compound; symmetry; case; theory; remark; volume [Å^3/atom]; expt.
tetragonal BaPCl; I4mm, #107; -; PBEsol; -; 30; -
CdSe; Cmcm; -; LDA; -; 24; CdSe (P63mc): volume 28.05 Å³/atom (diffraction)
tetragonal HfZrO4 (HZO); I-4m2, #119; -; LAK; -; 14; -
monoclinic NiCoGeSi; P2_1/m, #11; -; MACE-MPA-0 (machine-learned potential); -; 13; -
monoclinic ZnMgO2; Cm, #8; at 2 GPa; r2SCAN; -; 12; -
trigonal Zn2SSe; P3m1, #156; +4.5% (0001) biaxial strain; Stillinger-Weber (force field); -; 22; -
monoclinic Cd2SSe; Cm, #8; -; r2SCAN; -; 27; -
tetragonal WVO5; I4mm, #107; -; PBEsol; -; 16; -
cubic TiYS3; Pm-3m, #221; -; PBEsol; -; 20; -
Nb3V3As2; R32; -; PBE; -; 15; -
BaCdPF; P4/nmm; -; PBE; -; 23; -
trigonal Al3P2As; P3m1, #156; uniaxial strain ε = -1.5% along [0001]; GFN1-xTB (tight binding); -; 21; -
CdHgIn2Al2O8; Pm; -0.8% biaxial strain in the (001) plane; AM05; -; 12; -
SiSn; Cm; -1% biaxial strain in the (001) plane; PBE; -; 28; -
orthorhombic GeS (germanium monosulfide); Cmcm, #63; -; rev-vdW-DF2; -; 20; GeS (Pnma): volume 20.48 Å³/atom (diffraction)
rock-salt erbium arsenide; -; -; PET-OMat-S (machine-learned potential); not the ground state; 24; volume 23.54 Å³/atom (diffraction)
cubic BiSnSrKO6; F-43m, #216; -; MACE-MPA-0 (machine-learned potential); -; 15; -
hexagonal BN (boron nitride); P-6m2, #187; -; PET-OMAD-S (machine-learned potential); -; 6; BN (F-43m): volume 5.91 Å³/atom (diffraction)
tetragonal Cd5SeTe4; I-4, #82; uniaxial strain ε = +3% along [110]; bond-order (force field); -; 33; -
trigonal Sn5SiGe6; P3m1, #156; -; MS2; -; 27; -
hexagonal Al9Co2Eu; P6/mmm, #191; -; PBE; -; 17; volume 17.40 Å³/atom (293 K, diffraction)
HfRu2NiSi4; Pm; -; PBEsol; -; 14; -
2H-SiC; P63mc; started as wurtzite; SevenNet-0 (machine-learned potential); -; 10; volume 10.34 Å³/atom (diffraction)
rhombohedral LuScO3 (lutetium scandate); R3m, #160; -; MACE-MPA-0 (machine-learned potential); -; 13; -
monoclinic CoFe7; C2/m, #12; -; MACE-MPA-0 (machine-learned potential); -; 12; -
cubic InK3Cl6; Fm-3m, #225; at 3 GPa; PET-MAD-S 1.6 (machine-learned potential); -; 28; InK3Cl6 (P21/c) at ambient pressure: volume 27.65 Å³/atom (295 K, diffraction)
rhombohedral Sn2CdMgO6; R3, #146; -2% (0001) biaxial strain; PBEsol; -; 12; -
hexagonal Rb3Cl2Br; P-6m2, #187; uniaxial strain ε = -2.4% along [0001]; PBE; -; 39; -
monoclinic ZrO2; P21/c; -1.2% uniaxial strain along [100]; PBEsol; -; 12; unstrained ZrO2 (P21/c): volume 11.73 Å³/atom (298 K, diffraction)
antiperovskite PbCa3O; -; -; PET-MAD-S 1.6 (machine-learned potential); -; 23; volume 22.77 Å³/atom (diffraction)
hexagonal AlScY2O6; P-6m2, #187; -0.5% (0001) biaxial strain; PBEsol; -; 12; -
cubic Ca3CTe; Pm-3m, #221; -; PET-MAD-S 1.6 (machine-learned potential); -; 25; -